{"compound": "α-elemental tin", "space_group": "#227", "system": "+1.5% equibiaxial strain in (110)", "method": "PBEsol", "bulk modulus [GPa]": 38, "experiment": "unstrained Sn (diamond cubic (alpha), Fd-3m): bulk modulus = 43 GPa"}
{"compound": "Ag3Pt", "space_group": "#221", "method": "PBEsol", "bulk modulus [GPa]": 153}
{"compound": "B2 MgAu", "space_group": "#221", "method": "PBEsol", "bulk modulus [GPa]": 93}
{"compound": "2H-carborundum", "system": "-0.5% equibiaxial strain in (10-10)", "method": "PBEsol", "bulk modulus [GPa]": 229, "experiment": "unstrained SiC (β (3C), F-43m): bulk modulus = 225 GPa (298 K, from elastic constants)"}
{"compound": "trimagnesium dibismuthide (Mg3Bi2)", "space_group": "#12", "method": "PBEsol", "bulk modulus [GPa]": 40, "experiment": "Mg3Bi2 (P-3m1): bulk modulus = 38.4 GPa (resonant ultrasound spectroscopy)"}
{"compound": "TiPt2", "space_group": "Cmmm", "method": "EAM (force field)", "bulk modulus [GPa]": 200}
{"compound": "ordered Sn0.75Ge0.25O2", "space_group": "#71", "method": "PBEsol", "bulk modulus [GPa]": 196}
{"compound": "Ga2AlPAs2", "space_group": "#119", "method": "PET-OMat-S (machine-learned potential)", "bulk modulus [GPa]": 66}
{"compound": "CsCl-type caesium iodide", "method": "r²SCAN", "bulk modulus [GPa]": 12, "experiment": "bulk modulus = 11.89 GPa (CsCl structure, ultrasonic)"}
{"compound": "InBP2", "space_group": "#115", "method": "LDA", "bulk modulus [GPa]": 107}
{"compound": "B2 TiOs", "space_group": "#221", "method": "PET-OMAD-S (machine-learned potential)", "bulk modulus [GPa]": 234}
{"compound": "wolfram (W)", "method": "PBEsol", "bulk modulus [GPa]": 326, "experiment": "bulk modulus = 311 GPa (293 K)"}
{"compound": "TaWCo6", "space_group": "#187", "method": "PBEsol", "bulk modulus [GPa]": 295}
{"compound": "Ti3AlB", "space_group": "#221", "method": "PET-OMAD-S (machine-learned potential)", "bulk modulus [GPa]": 130}
{"compound": "AuIn2", "space_group": "Fm-3m", "system": "at 1 GPa", "method": "PBEsol", "bulk modulus [GPa]": 77}
{"compound": "B2 HfOs", "method": "PBEsol", "bulk modulus [GPa]": 246}
{"compound": "antiperovskite Ca3NBi", "space_group": "#221", "method": "PBEsol", "bulk modulus [GPa]": 59}
{"compound": "rock-salt niobium(IV) carbide", "space_group": "#225", "system": "external pressure of 5 GPa", "method": "PET-OMAD-S (machine-learned potential)", "bulk modulus [GPa]": 290, "experiment": "NbC (Fm-3m): bulk modulus = 307 GPa (initial value from lattice parameter compression, shock-based marker pressure scale, high-pressure X-ray diffraction)"}
{"compound": "cubic perovskite caesium cadmium fluoride", "space_group": "#221", "method": "PBEsol", "bulk modulus [GPa]": 63, "experiment": "bulk modulus = 63.31 GPa (cubic perovskite, 298 K, adiabatic, from single-crystal elastic constants, ultrasonic pulse)"}
{"compound": "LuTl3", "space_group": "#221", "method": "PBEsol", "bulk modulus [GPa]": 56}
{"compound": "CrMo3", "space_group": "Fm-3m", "method": "PET-OMAD-S (machine-learned potential)", "bulk modulus [GPa]": 256}
{"compound": "TaAlN2", "space_group": "P3m1", "method": "PBEsol", "bulk modulus [GPa]": 214}
{"compound": "TaCuNiAl", "space_group": "P4mm", "method": "PBEsol", "bulk modulus [GPa]": 182}
{"compound": "antiperovskite Sr3NSb", "method": "PBEsol", "bulk modulus [GPa]": 50}
{"compound": "rock-salt HfC", "space_group": "Fm-3m", "system": "at 8 GPa", "method": "PET-OMAD-S (machine-learned potential)", "bulk modulus [GPa]": 266, "experiment": "HfC (rock salt, Fm-3m) at ambient pressure: bulk modulus = 243 GPa (single crystal, from measured single-crystal elastic constants)"}
{"compound": "ordered MoSb0.5P0.5", "space_group": "#187", "method": "PBEsol", "bulk modulus [GPa]": 192}
{"compound": "ordered Zn0.75Cd0.25Te", "space_group": "#215", "method": "PBEsol", "bulk modulus [GPa]": 48}
{"compound": "PbSi3O8", "space_group": "Immm", "method": "PBEsol", "bulk modulus [GPa]": 230}
{"compound": "CuGeP2", "space_group": "#122", "method": "PBEsol", "bulk modulus [GPa]": 93}
{"compound": "W2VN3", "space_group": "#187", "method": "PET-OMat-S (machine-learned potential)", "bulk modulus [GPa]": 337}
{"compound": "TiAgAl2", "space_group": "#119", "method": "r²SCAN", "bulk modulus [GPa]": 113}
{"compound": "defect chalcopyrite cadmium aluminum selenide", "method": "LDA", "bulk modulus [GPa]": 41, "experiment": "bulk modulus = 52.1 GPa (defect chalcopyrite, second-order Birch-Murnaghan fit, high-pressure X-ray diffraction)"}